First-principles data

Within r2SCAN, LiH2AsO4 (space group Pna21) is found to have an energy of formation of -1.46 eV/atom.
Within r2SCAN, Cu2O (space group Pn-3m) is found to have an energy of formation of -0.49 eV/atom. When it is measured, the formation enthalpy is -169 kJ/mol, or -0.584 eV/atom (298 K).
Within r2SCAN, monoclinic Sc6Te2Se (space group C2/m) is found to have an energy of formation of -1.00 eV/atom.
tetragonal LaNiAs2 (space group I-4m2) was studied in r2SCAN, where its energy of formation equals -1.03 eV/atom.
rhombohedral LiTaO2 (space group R3m) was studied in r2SCAN, where its energy of formation equals -2.57 eV/atom.
Hf2Fe3Si (space group P63/mmc) was studied in r2SCAN, where its energy of formation equals -0.48 eV/atom.
orthorhombic TaFeSi (space group Pnma) was studied in r2SCAN, where its energy of formation equals -0.53 eV/atom.
orthorhombic Si2Se (space group Cmcm) was studied in r2SCAN, where its energy of formation equals -0.21 eV/atom.
Within r2SCAN, tetragonal Ti3Sb (space group I4/mcm) is found to have an energy of formation of -0.37 eV/atom.
Within r2SCAN, Ba2ZnN2 (space group I4/mmm) is found to have an energy of formation of -0.61 eV/atom.
cubic Sr2AuBi (space group Fm-3m) was studied in r2SCAN, where its energy of formation equals -0.98 eV/atom.
Within r2SCAN+U, CuHfF6 (space group C2/m) is found to have an energy of formation of -3.23 eV/atom.
hexagonal Ti6BAs2 (space group P-62m) was studied in r2SCAN, where its energy of formation equals -0.88 eV/atom.
Within optB86b-vdW, tetragonal Zr3Te2 (space group I4/mmm) is found to have an energy of formation of -0.74 eV/atom.
monoclinic Bi5Al2O12 (space group C2/m) was studied in r2SCAN, where its energy of formation equals -1.67 eV/atom.
Within r2SCAN+rVV10, orthorhombic SiI2Br (space group Pnma) is found to have an energy of formation of -0.53 eV/atom.
tetragonal Cu2HgBr4 (space group I-42m) was studied in r2SCAN+rVV10, where its energy of formation equals -0.40 eV/atom.
Within r2SCAN+rVV10, calcium oxide is found to have an energy of formation of -3.28 eV/atom. When it is measured, the formation enthalpy is -634.9 kJ/mol (cubic, 298 K).
orthorhombic LaIn5 (space group Immm) was studied in r2SCAN, where its energy of formation equals -0.39 eV/atom.
Within r2SCAN+rVV10, tetragonal Cs2K4Co2O5 (space group P42/mnm) is found to have an energy of formation of -1.40 eV/atom.
monoclinic Na4ZnO3 (space group Cc) was studied in r2SCAN+U, where its energy of formation equals -1.51 eV/atom.
YMn2Pd9 (space group P4/mmm) was studied in r2SCAN, where its energy of formation equals -0.52 eV/atom.
Within HSE06, Ruddlesden-Popper Sr3Fe2O6 is found to have an energy of formation of -2.42 eV/atom. As measured, Sr3Fe2O6 (I4/mmm) has a formation enthalpy of -684.6 kcal/mol (298 K).
Within r2SCAN+rVV10, orthorhombic RbTe4 (space group Pbcm) is found to have an energy of formation of -0.40 eV/atom.
Within r2SCAN, C54 titanium disilicide (space group Fddd) is found to have an energy of formation of -0.52 eV/atom. In the lab, TiSi2 (Fddd) shows a formation enthalpy of -170 kJ/mol (give or take 0.029, by high-temperature calorimetry).
Within PBEsol, hexagonal TbCuGe (space group P63mc) is found to have an energy of formation of -0.73 eV/atom.
Within r2SCAN+rVV10, trigonal BiPd2Te3 (space group P-3m1) is found to have an energy of formation of -0.33 eV/atom.
NaSrBr3 (space group R-3) was studied in r2SCAN+rVV10, where its energy of formation equals -2.13 eV/atom.
Hf2Se3 (space group C2/m) was studied in r2SCAN, where its energy of formation equals -1.43 eV/atom.
Pd15Cu4Cd (space group P4/mmm) was studied in r2SCAN, where its energy of formation equals -0.10 eV/atom.
trigonal MgNi2F6 (space group P-31m) was studied in r2SCAN+U, where its energy of formation equals -2.79 eV/atom.
cubic Hf3MoN4 (space group Pm-3m) (non-spin-polarized) was studied in r2SCAN, where its energy of formation equals -1.47 eV/atom.